Crystal  Space group  Case  Method  V/N [Å3/atom]  observed
Nb3VSe10  Pm  +1% biaxial strain in the (001) plane  BEEF-vdW  28.6  -
tetragonal CaTiO3  I4/mcm  -1.5% uniaxial strain along [001]  r²SCAN  11.2  unstrained CaTiO3 (I4/mcm): volume = 11.76 Å³/atom (298 K, diffraction)